Computed values

crystal  space group  case  theory  result  lab value
α-silver(II) fluoride  Pbca, No. 61  -  r²SCAN+D3(BJ)  mean atomic volume 13.6 Å^3/atom  volume = 13.59 Å³/atom (diffraction)
SnGeO4  -  sheet  GGA-PBEsol  lattice parameter a 3.031 angstrom; b-axis lattice constant 5.259 angstrom; mean NN distance 1.963 angstrom; separation of the outermost nuclei along the surface normal 1.997 angstrom; shortest Sn nearest-neighbour distance 2.065 angstrom; maximum distance from Sn to its first-shell neighbors 2.087 angstrom  -
tetragonal Cu2AsF  P-4m2, No. 115  -  GGA-PBE  mean atomic volume 15.9 Å^3/atom  -
trigonal Sc2GaN3  P-3m1, No. 164  cell parameters taken from Sc2InN3  GW (G0W0@LDA)  calculated band-gap energy 1.96 eV  -